First-principles data

| formula | space group | method | atomic volume [A^3/atom] | measured |
|---|---|---|---|---|
| Cu2OI | I-42d, no. 122 | DFT (r2SCAN) | 17.9 | - |
| HfCo2Ir | P4/mmm | DFT (r2SCAN) | 14.0 | - |
| Sr3LaZnRuO8 | Amm2, no. 38 | DFT (r2SCAN) | 13.8 | - |
| Ta2Fe21B6 | Fm-3m, no. 225 | DFT (r2SCAN) | 10.6 | - |
| Ca2PdAu | P4/mmm, no. 123 | DFT (r2SCAN) | 22.5 | - |
| cubic silicon pyrophosphate | Pa-3, no. 205 | DFT (r2SCAN) | 11.2 | SiP2O7 (P21/c): volume = 10.88 Å³/atom (diffraction) |
| Li2TlBiBr6 | R-3, no. 148 | r²SCAN+rVV10 | 32.5 | - |
| Sr2PdCu2 | C2/c, no. 15 | DFT (r2SCAN) | 22.9 | - |
| CaMn(SO4)2 | C2/m, no. 12 | r²SCAN+U | 12.9 | - |
| AlB2-type CaGa2 | - | DFT (r2SCAN) | 22.8 | - |
| Ba2IrAu | P2_1/m, no. 11 | DFT (r2SCAN) | 32.6 | - |
| Ce2P3N7 | C2/c | DFT (r2SCAN) | 12.2 | - |
| Zr5Co2Au | I4/mcm, no. 140 | DFT (r2SCAN) | 19.0 | - |
| Ta5Nb4Rh2 | C2/m | DFT (r2SCAN) | 17.2 | - |
| MgFeVO4 | P41 | r²SCAN+U | 10.7 | - |
| Sr2Ag3AuSn4 | P-4m2, no. 115 | DFT (r2SCAN) | 25.4 | - |
| SrNiPdGe2 | I-4m2, no. 119 | DFT (r2SCAN) | 18.9 | - |
| VW2Cr | P4/mmm | DFT (r2SCAN) | 14.0 | - |
| V4WMo3 | Pmmm | DFT (r2SCAN) | 14.3 | - |
| Sr2Ir3AgSb4 | P-4m2, no. 115 | DFT (r2SCAN) | 22.9 | - |
| Mg5PdAu2Sn2 | P4/mbm | DFT (r2SCAN) | 20.3 | - |
| TiTa3Co2 | Fmm2, no. 42 | DFT (r2SCAN) | 15.1 | - |
| Ce6Ni6P17 | I-43m, no. 217 | DFT (r2SCAN) | 17.8 | - |
| LaCoAg | Pmma | DFT (r2SCAN) | 22.8 | - |
| C3H11Br3InNSi | P21/c | r²SCAN+rVV10 | 14.1 | - |
| Zr2CrIr2CuAl2 | P-4m2 | DFT (r2SCAN) | 15.7 | - |
| NaCu4O(PO4)2Cl | P2_1/c, no. 14 | DFT (r2SCAN) | 12.3 | - |
| Co3Ir2 | C2/m, no. 12 | DFT (r2SCAN) | 12.5 | - |
| VFe4Pt | F-43m, no. 216 | DFT (r2SCAN) | 12.8 | - |
| Hf2ZrTaN4 | P2/m, no. 10 | DFT (r2SCAN) | 11.4 | - |
| GaTi4Se8 | R-3m, no. 166 | DFT (r2SCAN) | 23.1 | - |
| Ca6MgIn5 | Cmmm | DFT (r2SCAN) | 28.5 | - |